MACE-MPA-0 (machine-learned potential) run on tetragonal La2 Ni1 O6 Si1 in P4/mmm, tetragonal, at a pressure of 3 GPa (remark: not the ground state) finished: V/N = 11.2 Å³/atom
GGA-PBEsol run on TaNb3Se8 in Cmmm finished: V/N = 22.7 Å³/atom
DFT-LDA run on monoclinic Ag1 Bi1 O2 in C2/m, monoclinic, uniaxial [001] strain of +2.4% finished: V/N = 17.6 Å³/atom
PET-OMat-S (machine-learned potential) run on trigonal Ga1 In1 Sb2 in P3m1, trigonal, -2% equibiaxial strain in (0001) finished: V/N = 32.3 Å³/atom
PBE+D3(BJ) run on monoclinic NiPS3 (nickel hexathiohypodiphosphate) in C2/m, monoclinic, +2% equibiaxial strain in (001) finished: V/N = 18.2 Å³/atom
MACE-MPA-0 (machine-learned potential) run on Sn2Ge3Si3 in Cm finished: V/N = 24.8 Å³/atom
MACE-MPA-0 (machine-learned potential) run on cristobalite-type boron orthophosphate in I-4, tetragonal, uniaxial [100] strain of +1% finished: V/N = 11.2 Å³/atom [measured: unstrained BPO4 (I-4): volume 10.38 Å³/atom (diffraction)]
MACE-MPA-0 (machine-learned potential) run on Nb2O5 in P2/m (remark: doubtful) finished: V/N = 14.5 Å³/atom [measured: Nb2O5 (C2/c): volume 11.91 Å³/atom (diffraction)]
MACE-MPA-0+D3(BJ) (machine-learned potential) run on cuprite dicopper oxide, uniaxial [001] strain of -0.75% finished: V/N = 12.8 Å³/atom [measured: unstrained Cu2O (Pn-3m): volume 12.97 Å³/atom (diffraction)]
rSCAN run on orthorhombic O6 Sb2 W1 in Aea2, orthorhombic, +4.5% equibiaxial strain in (010) (remark: doubtful) finished: V/N = 13.8 Å³/atom [measured: unstrained O6 Sb2 W1 (P-1): volume 14.04 Å³/atom (295 K, diffraction)]
GGA-PBE run on tetragonal ZrS2 (zirconium disulphide) in P42/nmc, tetragonal finished: V/N = 20.8 Å³/atom
DFT-LDA run on trigonal Cd2 Mg1 S1 Se2 in P-3m1, trigonal finished: V/N = 20.1 Å³/atom
DFT-LDA run on ZrTiSi4 in F222, +0.8% biaxial strain in the (001) plane finished: V/N = 15.0 Å³/atom
PBE+D3(BJ) run on H2Sb2HfO6 in P-3m1, at 3 GPa finished: V/N = 13.3 Å³/atom
DFT-LDA run on monoclinic Al6 Fe1 Mo1 in C2/m, monoclinic, +2.4% equibiaxial strain in (100) finished: V/N = 14.1 Å³/atom
CHGNet 0.3.0 (machine-learned potential) run on hcp palladium finished: V/N = 15.4 Å³/atom [measured: Pd (Fm-3m): volume 14.71 Å³/atom (diffraction)]
r²SCAN+rVV10 run on tetragonal CuGaS2 (copper thiogallate) in P4/mmm, tetragonal finished: V/N = 15.5 Å³/atom [measured: CuGaS2 (I-42d): volume 18.75 Å³/atom (diffraction)]
vdW-DF-cx run on tetragonal Mg1 O4 Sn3 in P4mm, tetragonal finished: V/N = 17.5 Å³/atom
rVV10 run on tetragonal Cu1 O2 Zn1 in P4mm, tetragonal finished: V/N = 12.5 Å³/atom
revTPSS run on PtZn in P63/mmc finished: V/N = 16.1 Å³/atom [measured: PtZn (P4/mmm): volume 14.40 Å³/atom (diffraction)]
PET-OMat-S (machine-learned potential) run on monoclinic Ag3 Ca2 Ga3 in Pm, monoclinic, +1.5% equibiaxial strain in (010) finished: V/N = 21.9 Å³/atom
GGA-PBEsol run on tetragonal Hf3 O8 Ti1 in P-4m2, tetragonal finished: V/N = 10.5 Å³/atom
SevenNet-l3i5 (machine-learned potential) run on rhombohedral LiTaO3 (lithium metatantalate) in R-3c, rhombohedral, uniaxial [1-100] strain of -1.5% finished: V/N = 10.9 Å³/atom [measured: unstrained LiTaO3 (R3c): volume 10.57 Å³/atom (293 K, diffraction)]
GGA-PBE run on Mg4MnNi in P6222 finished: V/N = 18.5 Å³/atom